DFT results

Within r2SCAN meta-GGA, Au₃Mn₂ (I4/mmm, tetragonal) is found to have a bulk modulus of 127 GPa.

Th₂N₂S (P-3m1, trigonal) was studied in r2SCAN+rVV10, where its mean atomic volume equals 19 Å³/atom.

Within r2SCAN meta-GGA, Cu₃Li₄S₄ (P3m1, trigonal) is found to have a theoretical band-gap energy of 0.0 eV.

Within r2SCAN meta-GGA, CuZn2AlSe4 (I-4) is found to have a mean atomic volume of 22 Å³/atom.

Fe2Co2Ga (R-3m) was studied in r2SCAN meta-GGA, where its ρ_calc equals 8.49 g/cm^3, its energy above the convex hull of competing phases equals 46 meV atom⁻¹, its cohesion energy equals 4.50 eV/atom and its density of states at the Fermi energy equals 0.50 per eV per atom.

TaW4S (P4/nmm) was studied in r2SCAN+rVV10, where its formation energy from the elements equals -0.2 eV/atom.

Within HSE06 hybrid DFT, Cu₃SiBS₅ (P1, triclinic) is found to have a theoretical minimum direct energy gap of 2.94 eV.

AlScMgO₄ (R3m, rhombohedral) was studied in r2SCAN meta-GGA, where its theoretical minimum direct energy gap equals 5.11 eV.

Within r2SCAN+rVV10, Mg3PN (Pm-3m) is found to have a net spin moment of 0.0 μB per atom.

Within r2SCAN+U, Zr₈Mo₄O₄₉P₈ (P1, triclinic) is found to have a theoretical minimum direct energy gap of 3.36 eV.

Within r2SCAN+U, MnCuBr₄ (P2/m, monoclinic) (remark: the magnetic order is undecided) is found to have a net spin moment of 0.0 μB per atom.

Au₂Ni₄Si₇ (C2/m, monoclinic) was studied in r2SCAN meta-GGA, where its net spin moment equals 0.0 μB per atom.

Ru₂TaLuGe₂ (P-62m, hexagonal) was studied in DFT (PBE), where its ρ_calc equals 11.71 g/cm^3, its energy above the convex hull of competing phases equals -37 meV atom⁻¹, its cohesion energy equals 6.11 eV/atom and its density of states at the Fermi energy equals 0.32 per eV per atom.

Within r2SCAN meta-GGA, VTaLaSrO₆ (Pc, monoclinic) is found to have a largest local moment of 2.00 μB, a magnetisation μ_0M of 0.00 T and a min(E_non-FM) − E_FM of -42.1 meV per magnetic atom.

Within HSEsol, Rb2AuAs (Cmcm) is found to have a mean atomic volume of 32 Å³/atom.

Within r2SCAN meta-GGA, V₂NaF₆ (P4₂/mnm, tetragonal) is found to have a net spin moment of 0.6 μB per atom.

Within HSE06 hybrid DFT, YAs₂P₃ (P2₁/m, monoclinic) is found to have a theoretical minimum direct energy gap of 1.02 eV.

AuGd₂Ge (Amm2, orthorhombic) was studied in r2SCAN meta-GGA, where its net spin moment equals 3.7 μB per atom.

Within r2SCAN+rVV10, Th₆O₆Te₅Cl₂ (I4mm, tetragonal) is found to have a theoretical band-gap energy of 0.4 eV.

In experiments on CoMn2Sb (F-43m), the saturation moment per atom is 0.98 μB (polycrystal, 5 K, SQUID). Within DFT (PBE), inverse Heusler CoMn₂Sb is found to have a net spin moment of 1.0 μB per atom.

PaON (F-43m, cubic) was studied in r2SCAN+rVV10, where its mean atomic volume equals 13 Å³/atom.

Within r2SCAN+rVV10, In₃CsAs₂Te₂ (I-4m2, tetragonal) is found to have a G-modulus of 19 GPa and a modulus of elasticity of 47 GPa.

GaCuCaP₂ (P3m1, trigonal) was studied in r2SCAN+rVV10, where its net spin moment equals 0.0 μB per atom.

Within r2SCAN meta-GGA, Al₆In₄Pt₅ (I4/mmm, tetragonal) is found to have a formation energy from the elements of -0.8 eV/atom.

TbNbO4 (C2/m) was studied in r2SCAN meta-GGA (remark: 4f levels left out), where its theoretical band-gap energy equals 2.2 eV.

SnSrSe₂ (P2₁/m, monoclinic) was studied in vdW-DF-cx, where its formation energy from the elements equals -1.3 eV/atom.

NbRb₂Cl₆ (I4/mmm, tetragonal) was studied in r2SCAN meta-GGA, where its G-modulus equals 7 GPa and its modulus of elasticity equals 17 GPa.

Within r2SCAN meta-GGA, Y2Pt2HgPb2 (P-4m2) is found to have a ρ_calc of 11.92 g/cm^3, an energy above the convex hull of competing phases of 86 meV atom⁻¹, a cohesion energy of 4.41 eV/atom and a density of states at the Fermi energy of 0.46 per eV per atom.

Within DFT (PBE), Cr₂LaGe₂ (I4/mmm, tetragonal) is found to have a net spin moment of 0.0 μB per atom.

MnVS2 (P63mc) was studied in r2SCAN meta-GGA, where its formation energy from the elements equals -1.2 eV/atom.

Within DFT (PBE), In₂Mn₃O₈ (C2, monoclinic) is found to have a largest local moment of 3.12 μB, a magnetisation μ_0M of 0.23 T and a min(E_non-FM) − E_FM of -65 meV per magnetic atom.

V3O2F4 (P42/mnm) was studied in a test of r2SCAN's magnetic order (no splitting calculated), where its mean altermagnetic spin-splitting energy calculated with the HSE06 hybrid functional equals 0.000 eV.